At the PBE level, cubic Nb<sub>3</sub>Ta(110) (Fm-3m, no. 225) (9.3 Å thin film) shows a vacuum work function of 4.58 eV. According to LDA, a neutral Ta vacancy (VTa) in rhombohedral Li<sub>2</sub>NbO<sub>6</sub>Ta (R3, no. 146) (pure-element reservoirs, 40-atom supercell) (remark: doubtful: it includes the strain energy of another functional's geometry) has an E<sub>f</sub> of 18.97 eV. According to PBE, hexagonal C<sub>2</sub>CrNb(11-20) (P-6m2, no. 187) (8.7 Å thin film) (remark: doubtful) has a specific surface energy of 2.61 J m⁻². According to PBEsol, tetragonal HfO<sub>8</sub>Ti<sub>2</sub>Zr (I-4, no. 82) has a lattice parameter along the a axis of 4.937 angstrom, a lattice parameter c of 10.37 angstrom, a ρ of 6.485 g/cm³, an average nearest-neighbour interatomic distance of 1.894 angstrom and an average nearest-neighbor distance around Ti (CN = 4) of 1.847 angstrom. According to rev-vdW-DF2, a two-dimensional (2D) nanosheet of r-boron nitride (R3m, no. 160) (4-layer stack) (remark: doubtful) has an IP of 5.62 eV. According to LDA, orthorhombic B<sub>4</sub>GaLu (Cmmm, no. 65) has a calculated electronic band gap of 0.00 eV. At the PBE level, cattierite (cobalt disulfide) shows a net spin moment of 0.30 μB/atom. Measurements on it find a saturation moment per atom of 0.3 μB (cubic pyrite). At the r2SCAN level, substitutional In on the Zn site (InZn) in tetragonal ZnGa<sub>2</sub>Se<sub>4</sub> (zinc gallium selenide) (I-4, no. 82) ((001)-oriented, in-plane biaxial strain of +3%, 1 of 5 sites doped) (remark: doubtful) shows a net spin magnetic moment per cell of 0.250 Bohr magnetons and a highest spin moment of any atom of 0.046 Bohr magnetons. At the PBEsol level, the (001) surface plane of cubic MnSe<sub>2</sub> (manganese diselenide) (Pa-3, no. 205) (11.6 Å thin film) (remark: not the ground state) shows a net spin moment of 0.67 μB/atom. At the MACE-MPA-0 (machine-learned potential) level, orthorhombic HfO<sub>8</sub>Si<sub>3</sub> (Immm, no. 71) (remark: doubtful: the cell and its end members may not have kept one structure) shows a mixing energy relative to SiO<sub>2</sub> and HfO<sub>2</sub> in the P42/mnm structure of 128.6 meV per atom. According to LDA, the (110) surface plane of cubic Al (aluminum) (Fm-3m, no. 225) (7.1 Å thin film) has a density of states within about 0.2 eV of the Fermi energy of 0.395 states/eV per atom. According to r2SCAN, substitutional W on the Mo site (WMo) in AlBMo MAB phase (with 25% tungsten) has a lattice parameter along the a axis of 3.204 angstrom, a unit-cell parameter b of 13.96 angstrom, a lattice parameter c of 3.098 angstrom, an average bond length at the dopant site (6 nearest neighbors) of 2.353 angstrom and a change in cell volume per atom of -0.067 %. According to WC, the (010) surface of WMo (Cmmm) (4.5 Å film) (remark: doubtful: it includes the strain energy of another functional's geometry) has a specific surface energy of 3.22 J m⁻². According to PBEsol, orthorhombic GeNi<sub>2</sub>SiTi<sub>2</sub> (Pmn2<sub>1</sub>, no. 31) (remark: doubtful: it includes the strain energy of another functional's geometry) has an E<sub>form</sub> of -0.82 eV/atom. According to HSE06, a sheet of WMoO6 (Amm2) (2 layers) (remark: doubtful) has an EA of 8.06 eV. At the HSE06@PBE level, InAlS3 (P63/mmc) shows a calculated largest energy gap near the Fermi level of 2.179 eV and a calculated occupied-unoccupied gap of 2.179 eV. According to PBE, a neutral Nb vacancy (VNb) in a sheet of NbO<sub>2</sub> (niobium dioxide) (+1% in-plane biaxial strain, 36-atom supercell) (remark: doubtful) has a vacuum work function of 6.65 eV. At the rVV10 level, monoclinic ThSe<sub>3</sub> (thorium triselenide) (P2<sub>1</sub>/m, no. 11) shows an atomic volume of 29.8 Å³ per atom. According to LDA, a sheet of AlVSe4 (P2/m) (2 layers) has a net spin moment of 0.00 μB/atom. At the PBE level, tetragonal PbSe<sub>5</sub>Sn<sub>4</sub>(110) (I4/mmm, no. 139) (6.0 Å thin film) shows an IP of 3.97 eV. At the SevenNet-l3i5 (machine-learned potential) level, monoclinic Cd<sub>2</sub>MgO<sub>6</sub>Zn<sub>3</sub> (Cm, no. 8) shows a polycrystalline transverse sound velocity of 2.340 km/s and a Debye temperature derived from elastic moduli of 327.6 K. According to PBEsol, a neutral vacant Ti site (Va_Ti) (site 2 of 2) in HfNbTi2O8 (P1, triclinic) (supercell size: 36 atoms, reference: pure elements) has an E<sub>f</sub> of 7.19 eV. At the WC level, a neutral Sn-on-Bi antisite (next to 1 Sn and 3 Zn) in ZnSnBi2 (R3m) (28-atom cell, from the pure elements) (remark: doubtful: it includes the strain energy of another functional's geometry) shows an E<sub>f</sub> of 0.31 eV. At the PET-OMat-S (machine-learned potential) level, orthorhombic Ag<sub>2</sub>As<sub>2</sub>BrP (Pmn2<sub>1</sub>, no. 31) shows a frequency of the lowest Γ-point optical mode (negative values denote imaginary frequencies) of 24.50 cm⁻¹.